First-principles data

When Ag2Cd2P3S9 (C2) is calculated with HSE06, the calculated minimum vertical gap between the valence and conduction bands is 2.85 eV, the density is 3.52 g/cm3 and the energy above the convex hull of competing phases is 6 meV atom⁻¹.

When olivine-type Ca2SnS4 is calculated with HSE06, the calculated minimum vertical gap between the valence and conduction bands is 3.44 eV.

When BaLaCuO2(BO3) (P4bm) is calculated with HSE06, the calculated minimum vertical gap between the valence and conduction bands is 3.54 eV.

When Sr2Bi2O2S3 (C2/m) is calculated with HSE06, the calculated minimum vertical gap between the valence and conduction bands is 2.17 eV and the calculated SOC-corrected band gap is 1.61 eV.

We ran HSE06 on RbLiO (I41/acd) and found that its calculated minimum vertical gap between the valence and conduction bands is 3.75 eV, its calculated SOC-corrected band gap is 3.73 eV, its density is 3.61 g/cm3 and its energy above the convex hull of competing phases is -3 meV atom⁻¹.

When LiZnSnSbO6 (R3) is calculated with r²SCAN+rVV10, the calculated minimum vertical gap between the valence and conduction bands is 2.90 eV.

When wurtzite beryllia is calculated with HSE06, the calculated minimum vertical gap between the valence and conduction bands is 9.52 eV. Experimentally, BeO (P63mc) has a band gap of 10.59 eV (ground-state structure, not zinc-blende).

When Ge17Se2 (P-4m2) is calculated with HSE06, the calculated minimum vertical gap between the valence and conduction bands is 0.12 eV.

We ran HSE06 on Cu2MgSnTe4 (I-4) and found that its calculated minimum vertical gap between the valence and conduction bands is 0.78 eV.

We ran r²SCANh on UO3 (Pm-3m) and found that its calculated minimum vertical gap between the valence and conduction bands is 3.03 eV and its density is 6.78 g/cm3. In the lab, it shows a density of 6.67 g/cm³ (δ, X-ray). In the lab, UO3 (P21) shows a band gap of 2.17 eV (experimental value quoted from Idriss).

We ran r2SCAN on Bi6O8Te (R-3) and found that its calculated minimum vertical gap between the valence and conduction bands is 2.24 eV.

When ordered ZnSn0.5Si0.5N2 (Pmn21) is calculated with HSE06, the calculated minimum vertical gap between the valence and conduction bands is 2.59 eV, the density is 5.90 g/cm3 and the energy above the convex hull of competing phases is 34 meV atom⁻¹.

We ran HSE06 on Se2S6 (diselenium hexasulfide) (Fddd) and found that its calculated minimum vertical gap between the valence and conduction bands is 2.87 eV.

When orthorhombic YF3 (Pnma) is calculated with HSE06, the calculated minimum vertical gap between the valence and conduction bands is 10.26 eV.

We ran HSE06 on orthorhombic perovskite potassium niobium oxide and found that its calculated minimum vertical gap between the valence and conduction bands is 4.36 eV and its calculated SOC-corrected band gap is 3.42 eV.

We ran HSE06 on InAl3N4 (P-43m) and found that its calculated minimum vertical gap between the valence and conduction bands is 3.78 eV and its calculated SOC-corrected band gap is 3.75 eV.

When high-temperature monoclinic bismuth(III) phosphate is calculated with HSE06, the calculated minimum vertical gap between the valence and conduction bands is 5.52 eV.

We ran HSE06 on Rb2K4Mg3Si3Te6Se6 (C2) and found that its calculated minimum vertical gap between the valence and conduction bands is 2.92 eV and its calculated SOC-corrected band gap is 2.71 eV.

We ran r2SCAN on Ca2Re2O7 (Cmc21) and found that its calculated minimum vertical gap between the valence and conduction bands is 0.53 eV.

We ran HSE06 on Sn3SiS8 (C2/m) and found that its calculated minimum vertical gap between the valence and conduction bands is 1.98 eV and its calculated SOC-corrected band gap is 1.93 eV.

When Cs3TaO4 (Pnma) is calculated with HSE06, the calculated minimum vertical gap between the valence and conduction bands is 5.17 eV and the calculated SOC-corrected band gap is 5.16 eV.

When LaTa3O9 (P63/m) is calculated with HSE06, the calculated minimum vertical gap between the valence and conduction bands is 5.48 eV.

When BeAl2Si2O8 (I41/acd) is calculated with HSE06, the calculated minimum vertical gap between the valence and conduction bands is 7.79 eV.

We ran HSE06 on Zn2(NH2)F3 (Pmn21) and found that its calculated minimum vertical gap between the valence and conduction bands is 5.33 eV, its density is 3.59 g/cm3 and its energy above the convex hull of competing phases is 8 meV atom⁻¹.

When TlCo3S5 (C2/m) is calculated with HSE06, the calculated minimum vertical gap between the valence and conduction bands is 1.31 eV and the calculated SOC-corrected band gap is 0.74 eV.

We ran HSE06 on ordered KGe0.5Si0.5S2 (Pmn21) and found that its calculated minimum vertical gap between the valence and conduction bands is 3.11 eV, its calculated SOC-corrected band gap is 3.05 eV, its density is 2.15 g/cm3 and its energy above the convex hull of competing phases is 124 meV atom⁻¹.

When La2CuGaO6 (P21/c) is calculated with HSE06, the calculated minimum vertical gap between the valence and conduction bands is 2.41 eV and the calculated SOC-corrected band gap is 2.15 eV.

When Ga12SbAs2P9 (P31m) is calculated with HSE06, the calculated minimum vertical gap between the valence and conduction bands is 1.76 eV and the calculated SOC-corrected band gap is 1.68 eV.

We ran HSE06 on CsGaGe4Se10 (I-4) and found that its calculated minimum vertical gap between the valence and conduction bands is 2.92 eV and its calculated SOC-corrected band gap is 2.82 eV.

We ran HSE06 on Be2SbI (Pna21) and found that its calculated minimum vertical gap between the valence and conduction bands is 2.60 eV.

We ran HSE06 on CaHgTe2 (C2/m) and found that its calculated minimum vertical gap between the valence and conduction bands is 1.82 eV.

We ran r2SCAN on 2H-YCuO2 (P63/mmc) and found that its calculated minimum vertical gap between the valence and conduction bands is 3.01 eV.